crystal & space group & system & method & remark & E$_{vac}$ − E$_{F}$ [eV] & measured \\
\hline
AuCu$_{3}$ & R$\bar{3}$m, rhombohedral & (11$\bar{2}$0) face, t$_{film}$ = 5.4 Å & DFT-PBEsol & doubtful: the k-mesh, or the interpolation on it, may be too coarse & 4.74 & - \\
W2MoSi6 & C2/m & (100) surface, 17.6 Å film & rev-vdW-DF2 & - & 5.00 & - \\
TiMoSi$_{2}$ & P2$_{1}$/m, monoclinic & (1 1 0) face, t$_{film}$ = 9.2 Å & optB88-vdW & - & 3.67 & - \\
dhcp cobalt metal & - & (0001) face, t$_{film}$ = 13.9 Å & DFT (LDA) & - & 5.38 & Co (hcp, P63/mmc): work function = 5.1 eV ((0001) face, 300 K, photoemission) \\
Mo$_{2}$As$_{2}$O & R$\bar{3}$m, rhombohedral & (0001) face, t$_{film}$ = 12.6 Å & DFT-r2SCAN & - & 4.82 & - \\
GeIn2Te4 & - & neutral Ge-on-In antisite in a sheet, 28-atom cell & DFT (LDA) & - & 5.39 & - \\
TaNb2C3 & I4/mmm & (001) surface, 20.2 Å film & DFT (LDA) & - & 4.05 & - \\
CsCl-type ruthenium monoaluminide & - & (1 1 0) face, t$_{film}$ = 4.2 Å & AM05 & - & 4.55 & - \\